Simulation summary

According to DFT (LDA), the (111) surface of diamond cubic Si (Fd-3m) (9.5 Å film, hydrogen-capped) has a calculated Eg of 0.99 eV. In the lab, bulk Si (Fd-3m) shows a band gap of 1.1 eV (bulk).
According to DFT-r2SCAN, monoclinic AsGa4PSb2 (Pm) has an average volume per atom of 24.9 A^3/atom.
At the DFT-PBEsol level, trigonal ordered Hg0.5Zn0.5S (P3m1) shows a lattice constant a of 3.948 Å and a lattice parameter c of 19.75 Å.
At the DFT-r2SCAN level, a (100)-oriented tetragonal B2CLuNi2 surface (I4/mmm) (t_film = 5.2 Å) shows a density of states within about 0.2 eV of the Fermi energy of 0.525 states/eV per atom.
At the DFT-PBE level, neutral antimony on the ruthenium site (11-fold site) in orthorhombic ordered RuP0.5Sb0.5 (Pmn2_1) (supercell of 32 atoms) shows a density of states within about 0.4 eV of the Fermi energy of 0.522 states/eV per atom.
At the DFT-PBE level, a (010)-oriented M'-O4TaY surface (P2/c) (t_film = 5.4 Å) shows a calculated Eg of 4.68 eV. As measured, O4TaY (P2/c) has an optical gap of 5.1 eV (at an unstated temperature, from absorption and luminescence, on a powder).
According to DFT-PBE, Ag4Pb2HfSnSe8 (C2) has a hole conductivity effective mass (directional harmonic mean) of 0.748 m₀ and an energy relative to the composition-weighted average of Ag2PbSnSe4 and Ag2PbHfSe4 in their I-4 forms of -1.375 meV/atom.
At the PBE+D3(BJ) level, a (11-20)-oriented trigonal AsBrCd2 surface (P3m1) (t_film = 8.9 Å) (remark: doubtful: it includes the strain energy of another functional's geometry) shows an E_surf of 0.29 J/m^2.
According to PBE+D3(BJ), tetragonal ordered AuBr0.5Cl0.5 (I-4m2) has a static εr of 6.0.
According to DFT-r2SCAN, a (110)-oriented cubic CTa surface (F-43m) (t_film = 5.0 Å) has a calculated Eg of 0.00 eV.
According to DFT-PBEsol, wurtzite MgTe has an enthalpy of formation of -0.82 eV atom⁻¹. When MgTe (P63mc) is measured, the formation enthalpy is -208 kJ/mol (wurtzite (B4), 298 K).
According to PBE+D3(BJ), hexagonal ordered AlTe0.5Se0.5 (P-6m2) has a single-crystal elastic constant C33 of 35.34 GPa, a single-crystal elastic constant C44 of 8.74 GPa and a highest phonon frequency at q = 0 for the cell used in the calculation of 452.1 cm^-1.
According to DFT-r2SCAN, orthorhombic ordered Sn0.25Si0.25Ge0.5 (Pmm2) has a density of 4.859 g cm⁻³, a mean NN distance of 2.493 Å, an average nearest-neighbor distance around Sn (CN = 4) of 2.594 Å and an average nearest-neighbor distance around Si (CN = 4) of 2.515 Å.
According to DFT (LDA), the (100) surface of AlTaO4 (I-4m2) (3.8 Å film) has an E_surf of 1.03 J/m^2.
According to DFT-PBEsol, a (001)-oriented C54 Si2Ti surface (t_film = 10.6 Å) (remark: doubtful: it includes the strain energy of another functional's geometry) has an E_surf of 2.12 J/m^2.
According to DFT-PBE, a (010)-oriented orthorhombic GeNiPdSi surface (Pmn2_1) (t_film = 16.6 Å) has a work function Φ of 4.59 eV.
At the DFT-r2SCAN level, Sb substituting for Ge (next to 6 Te) in SnGe2SeTe2 (P3m1) (1 in 8) (remark: doubtful: it includes the strain energy of another functional's geometry) shows a substitutional energy of 0.71 eV.
According to PBEsol+D3(BJ), a neutral K vacancy in CsKBrI (Pmm2) (under +1% of biaxial strain in the (100) plane (on the ordered crystal's own axes), 32-atom cell) (remark: doubtful: the moment doesn't fit the electron count, so bands are partly filled on this k-mesh) has a total magnetization of the cell of 0.607 μ_B and a largest local spin magnetic moment μ_spin of 0.106 μ_B.
According to DFT-PBEsol, substitutional phosphorus on the carbon site (site 2 of 3) in trigonal C3HfTa2 (P-3m1) (5.56% P doping) has a lattice constant a of 3.197 Å, a lattice parameter c of 15.73 Å, a doped-site bond distance d_avg, averaged over the 6 nearest neighbours of 2.444 Å and a change in cell volume per atom of 2.460 %.
At the DFT-PBEsol level, triclinic PdPtS2Se2 (P-1) shows a calculated widest band gap in the vicinity of the Fermi level of 0.260 eV and a calculated E_gap (HOMO-LUMO) of 0.260 eV.
At the r2SCAN+D3(BJ) level, substitutional antimony on the selenium site (site 2 of 3) in trigonal Pt2Se6Sn (P-3m1) (4.17% Sb doping) shows a lattice constant a of 3.778 Å, a lattice parameter c of 16.36 Å, a doped-site bond distance d_avg, averaged over the 3 nearest neighbours of 2.861 Å and a change in cell volume per atom of -1.268 %.
According to DFT-PBE, the (100) surface of HfO2 (P42/nmc) (7.1 Å film) has an IP of 5.82 eV.
At the DFT-PBEsol level, a neutral indium vacancy in monoclinic Al2GaInSb4 (Pm) (pure-element reservoirs, 32-atom supercell) shows a formation energy E_f of 2.06 eV.
At the DFT-PBE level, substitutional zirconium on the titanium site in rhombohedral Al3Mo3Ti (R3) (1-in-5 replacement) shows a density of states within about 0.4 eV of the Fermi energy of 0.793 states/eV per atom.
At the DFT-PBE level, N substituting for O (site 1 of 2) in BaSrZr2O6 (I-42m) (16.7% N) shows a lattice constant a of 5.887 Å, a lattice parameter c of 8.645 Å, a doped-site bond distance d_avg, averaged over the 2 nearest neighbours of 2.190 Å and a change in cell volume per atom of 1.883 %.
According to PBE+D3(BJ), the (001) surface of MgO (Fm-3m) (6.3 Å film) has an E_surf of 1.36 J/m^2. As measured, it has a surface energy of 1.2 J/m² (rock-salt, (001) face).
According to DFT-PBE, the (110) surface of Pb2OFCl (Cmme) (10.6 Å film) has an EA of 2.93 eV.
At the DFT-r2SCAN level, a neutral Sb vacancy (site 7 of 7) in Zr4GeSb7 (Pm) (24-atom cell) shows an average nearest-neighbor outward relaxation at the defect site of -0.084 Å and a maximum host-atom displacement of 0.281 Å.
At the DFT-PBEsol level, Zn2Ti3O8 (R-3m) shows a lattice constant a of 5.945 Å, a lattice parameter c of 14.09 Å, a density of 4.646 g cm⁻³, a mean NN distance of 1.943 Å and a shortest interatomic distance d_min of 1.931 Å. In experiments on ZnTi1.5O4 (alloy, spinel, Fd-3m), the density is 4.52 g/cm³ (X-ray density).
According to DFT-PBE, the (100) surface of Pt5PdSi3 (C2) (12.3 Å film) has a density of states within about 0.2 eV of the Fermi energy of 0.354 states/eV per atom.
According to LDA+U, a (100)-oriented tetragonal ordered Zr0.5Ti0.5O2 surface (I-4m2) (t_film = 7.8 Å) (remark: doubtful: it includes the strain energy of another functional's geometry) has an E_surf of 1.03 J/m^2.
At the DFT (LDA) level, a sheet of rhombohedral STaTe (R3m) (N = 4 layers) (remark: doubtful) shows a work function Φ of 5.13 eV.